lutetium nickel borocarbide (LuNi2B2C) in I4/mmm was studied in PBEsol, where its a equals 3.431 angstrom and its c-axis length equals 10.47 angstrom. Experimentally, it has a = 3.464, c = 10.631 Å (diffraction). HfZrSe2Te2 in Pm was studied in PBE+D3(BJ), where its a equals 6.359 angstrom, its lattice constant b equals 3.795 angstrom and its c-axis length equals 6.585 angstrom. Ta2W2GeSi7 in Cm was studied in r2SCAN, where its a equals 8.008 angstrom, its lattice constant b equals 4.607 angstrom and its c-axis length equals 9.191 angstrom. Within PBEsol, W replacing Nb (WNb) in Li2TaNbO6 in R3 (1 in every 4 substituted) is found to have an a of 5.197 angstrom, a c-axis length of 14.16 angstrom, a mean distance between the dopant and its 6 nearest neighbours of 1.982 angstrom and a relative change in volume per atom of -0.344 %. Mg replacing Mn (MgMn) in crednerite (CuMnO2) (1 in every 9 substituted) was studied in PBEsol (remark: not the ground state), where its a equals 5.415 angstrom, its lattice constant b equals 2.904 angstrom, its c-axis length equals 5.839 angstrom, its mean distance between the dopant and its 4 nearest neighbours equals 2.037 angstrom and its relative change in volume per atom equals -1.659 %. Within PBEsol, LiWO3 in R-3c is found to have an a of 5.166 angstrom, a c-axis length of 13.51 angstrom, a density ρ of 7.617 g/cm³, an average nearest-neighbor distance of 1.965 angstrom and an avg. distance from Li to its 3 NNs of 2.047 angstrom. Within PBEsol, Ga2AlP3 in I-4m2 is found to have an a of 3.855 angstrom and a c-axis length of 16.33 angstrom. ordered Zr0.75Hf0.25O2 in Pmm2 was studied in PBEsol, where its a equals 3.578 angstrom, its lattice constant b equals 7.155 angstrom and its c-axis length equals 5.165 angstrom.